At the DFT (LDA) level, BaSb₂ (P2₁/m, #11) (+1.5% biaxial strain in the (001) plane) shows an electronic density of states near the Fermi level (within about 0.2 eV) of 0.186 states/eV per atom, an E(ε) − E(0) of 2.534 meV per atom and an average in-plane stress (tensile positive) of 0.875 GPa.

According to DFT (LDA), GaAlO3 (R32) (remark: doubtful) has an orientationally averaged effective hole mass (harmonic average) of 1.508 mₑ.

At the DFT-PBE level, Cs3La3Si2I4 (Cc) (+0.5% biaxial strain in the (001) plane) shows a lattice parameter a of 10.30 Å, a length of lattice vector b of 14.59 Å, a lattice constant c of 15.54 Å, a density of 4.117 g/cm^3, a mean nearest-neighbour distance of 3.252 Å and a d_min(I–first shell) of 3.266 Å.

At the PET-OMat-S (machine-learned potential) level, SnC₅Si₂ (P3m1, #156) shows a volume per atom of 11.0 A^3/atom.

At the DFT-PBEsol level, Au₃PS₃ (R3c, #161) (remark: doubtful) shows an electron band mass of 0.33 mₑ.

At the PET-OMAD-S (machine-learned potential) level, PtInGa (F-43m) shows a compression modulus of 105 GPa.

According to PBE+U, EuGd₂S₄ (I4̄2d, #122) has a ΔE_f of -2.34 eV atom⁻¹.

At the MACE-MPA-0 (machine-learned potential) level, Ba₃TaTi₂O₉ (P4/mmm, #123) (+2% biaxial strain in the (001) plane) shows an E(ε) − E(0) of 9.714 meV per atom and an average in-plane stress (tensile positive) of 5.551 GPa.

At the GFN1-xTB (tight binding) level, WSSe (P-3m1) (-1% uniaxial strain along [11-20]) shows an orientationally averaged effective hole mass (harmonic average) of 0.744 mₑ, an E(ε) − E(0) of 1.094 meV per atom and a uniaxial stress (+ tensile, − compressive) of -1.975 GPa.

At the DFT (LDA) level, Ge₂NbAsTe₅ (P3m1, #156) (remark: doubtful: it includes the strain energy of another functional's geometry) shows a ΔE_f of -0.07 eV atom⁻¹.

According to r2SCAN+rVV10, BiCl (bismuth monochloride) (C2/m, #12) has an electron band mass of 0.21 mₑ.

According to SevenNet-l3i5 (machine-learned potential), Ca₂Sc₂CAs₂ (P6̄m2, #187) has a lowest optical phonon frequency at Γ (imaginary shown as negative) of 71.55 cm-1.

According to DFT (LDA), Zr₂CN (P4/mmm, #123) has an electronic density of states near the Fermi level (within about 0.2 eV) of 0.247 states/eV per atom and an average Fermi velocity of 8.069 10⁵ m/s.

At the PET-OMat-S (machine-learned potential) level, WCrB₈ (C2/m, #12) shows a volume per atom of 8.1 A^3/atom.

At the DFT-PBE level, GaAlNSb (R3m, #160) shows a volume per atom of 18.8 A^3/atom.

According to optB86b-vdW, Na₅LiSe₆ (P6̄2m, #189) (at 1.5 GPa) (remark: doubtful: the k-mesh, or the interpolation on it, may be too coarse) has an electronic density of states near the Fermi level (within about 0.4 eV) of 0.280 states/eV per atom.

According to PBEsol+D3(BJ), Se (selenium) (P3₁21, #152) (+3% biaxial strain in the (0001) plane) has an orientationally averaged effective hole mass (harmonic average) of 0.187 mₑ, an E(ε) − E(0) of 4.566 meV per atom and an average in-plane stress (tensile positive) of 1.263 GPa. Measurements on unstrained Se (trigonal, P3121) find a hole mass of 1.4 m_e (density-of-states).

According to MACE-MPA-0 (machine-learned potential), Cu₂I₃ (R3̄c, #167) (at 8 GPa) has a volume per atom of 23.9 A^3/atom.

At the DFT-PBEsol level, HfMoN₂ (P6̄m2, #187) shows a volume per atom of 10.7 A^3/atom.

According to HSE06@PBE, Li2TaNbO6 (C2) (-0.75% biaxial strain in the (001) plane) has a computed min. direct gap of 5.866 eV.

According to DFT-PBEsol, Ni₃Cu₃Sn₂ (Amm2, #38) has an electronic density of states near the Fermi level (within about 0.2 eV) of 0.514 states/eV per atom.

At the DFT-PBEsol level, PtPdSi (F4̄3m, #216) (+3% biaxial strain in the (001) plane, other dimensions held) shows a computed band gap of 0.00 eV.

According to DFT (LDA), SnTe (tin telluride) (R3̄m, #166) (remark: doubtful: it includes the strain energy of another functional's geometry) has a ΔE_f of -0.20 eV atom⁻¹. Experiment gives SnTe (Fm-3m) a formation enthalpy of -60.7 kJ/mol, or -0.315 eV/atom (298 K).

According to MACE-MPA-0+D3(BJ) (machine-learned potential), wurtzite indium antimonide (+0.8% biaxial strain in the (0001) plane) (remark: without LO-TO splitting) has a maximum zone-center phonon frequency (no LO-TO splitting) of 180 cm-1. Measurements on unstrained InSb (zinc blende, F-43m) find a highest zone-centre phonon of 180 cm⁻¹ (Raman spectroscopy).